Simulation summary

Compound & Symmetry & Case & Functional & Remark & Result & experimental value \\
\hline
Mo & Im-3m & - & r2SCAN & - & c44 106.8 GPa; VRH Poisson's ratio 0.299; longitudinal sound velocity v_l (polycrystalline) 6.619 km s⁻¹; transverse elastic wave velocity in the polycrystal 3.543 km s⁻¹; elastic Debye temperature θ_D 470.7 K & C44 = 110 GPa (bcc, single crystal, 298 K), Poisson's ratio = 0.32 (bcc, 298 K), longitudinal speed of sound = 6.25 km/s (polycrystal, 295 K), transverse speed of sound = 3350 m/s (bcc), Debye temperature = 380 K (approximate value) \\
YLi₂B₂C & I4/mmm & - & PET-OMat-S (machine-learned potential) & - & c44 26.03 GPa; VRH Poisson's ratio 0.295 & - \\
ordered Cd₀.₅Hg₀.₅Te & P3m1 & - & PET-OMat-S (machine-learned potential) & - & c44 11.13 GPa; VRH Poisson's ratio 0.317; longitudinal sound velocity v_l (polycrystalline) 2.757 km s⁻¹; transverse elastic wave velocity in the polycrystal 1.427 km s⁻¹; elastic Debye temperature θ_D 143.1 K & - \\
Ga₄P₂AsSb & R3m & using the In₄P₂AsSb cell parameters & GFN1-xTB (tight binding) & - & c44 21.89 GPa; VRH Poisson's ratio 0.196; longitudinal sound velocity v_l (polycrystalline) 3.756 km s⁻¹; transverse elastic wave velocity in the polycrystal 2.311 km s⁻¹; elastic Debye temperature θ_D 248.1 K & - \\
Ag₂CeAs₂ & P3̄m1 & - & PET-OMat-S (machine-learned potential) & - & c44 23.24 GPa; VRH Poisson's ratio 0.315; longitudinal sound velocity v_l (polycrystalline) 3.946 km s⁻¹; transverse elastic wave velocity in the polycrystal 2.049 km s⁻¹; elastic Debye temperature θ_D 242.7 K & - \\
Dy₂CF₂ & P3̄m1 & - & SevenNet-l3i5 (machine-learned potential) & - & c44 49.83 GPa; VRH Poisson's ratio 0.304; longitudinal sound velocity v_l (polycrystalline) 4.598 km s⁻¹; transverse elastic wave velocity in the polycrystal 2.440 km s⁻¹; elastic Debye temperature θ_D 329.5 K & - \\
Co & Fm-3m & - & PBEsol & - & c44 167.1 GPa; max. atomic spin moment m_s 1.669 μ_B; transverse elastic wave velocity in the polycrystal 3.542 km s⁻¹; elastic Debye temperature θ_D 537.4 K & C44 = 92 GPa (298 K), Debye temperature = 410 K (cubic); Co (P63/mmc): transverse speed of sound = 3000 m/s; Co (cubic close-packed (fcc), nanocrystalline, Fm-3m): ordered moment = 1.8 μB (film, 21.6 nm, for Co, 300 K, SQUID magnetometry) \\
Sn₂CGe & R3m & - & SevenNet-0 (machine-learned potential) & doubtful: it relaxed to a cell whose proportions differ from the given one's by over 8% & c44 16.89 GPa & - \\
CuAu-ordered GaAs₀.₅P₀.₅ & - & - & PET-OMat-S (machine-learned potential) & - & c44 53.90 GPa; VRH Poisson's ratio 0.234; Vickers hardness (empirical model) 6.408 GPa; longitudinal sound velocity v_l (polycrystalline) 5.169 km s⁻¹; transverse elastic wave velocity in the polycrystal 3.047 km s⁻¹; elastic Debye temperature θ_D 357.2 K & - \\
Ga₂Al₃P₂As₃ & R3m & - & GFN1-xTB (tight binding) & - & c44 28.02 GPa & - \\
RhNi2 & P-3m1 & - & PET-OMat-S (machine-learned potential) & - & c44 96.63 GPa; VRH Poisson's ratio 0.283; longitudinal sound velocity v_l (polycrystalline) 5.930 km s⁻¹; transverse elastic wave velocity in the polycrystal 3.263 km s⁻¹; elastic Debye temperature θ_D 471.4 K & - \\
delta2-molybdenum mononitride & - & - & PET-OMat-S (machine-learned potential) & - & c44 133.4 GPa; VRH Poisson's ratio 0.319; longitudinal sound velocity v_l (polycrystalline) 7.445 km s⁻¹; transverse elastic wave velocity in the polycrystal 3.841 km s⁻¹; elastic Debye temperature θ_D 592.8 K & - \\
InGa₃Al₂Sb₆ & P3m1 & - & SevenNet-0 (machine-learned potential) & - & c44 14.24 GPa; VRH Poisson's ratio 0.341; Vickers hardness (empirical model) 2.278 GPa; longitudinal sound velocity v_l (polycrystalline) 3.563 km s⁻¹; transverse elastic wave velocity in the polycrystal 1.752 km s⁻¹; elastic Debye temperature θ_D 186.0 K & - \\
V₂Re₃CoGa₂ & R3m & - & MACE-MPA-0 (machine-learned potential) & - & c44 82.12 GPa; VRH Poisson's ratio 0.340; longitudinal sound velocity v_l (polycrystalline) 5.473 km s⁻¹; transverse elastic wave velocity in the polycrystal 2.696 km s⁻¹; elastic Debye temperature θ_D 376.4 K & - \\
AgGaSeTe & P4/mmm & - & PET-OMAD-S (machine-learned potential) & - & c44 18.17 GPa; VRH Poisson's ratio 0.351 & - \\
CrFeNiCu & P4mm & - & MACE-MPA-0 (machine-learned potential) & - & c44 120.3 GPa; VRH Poisson's ratio 0.324; longitudinal sound velocity v_l (polycrystalline) 5.549 km s⁻¹; transverse elastic wave velocity in the polycrystal 2.829 km s⁻¹; elastic Debye temperature θ_D 417.6 K & - \\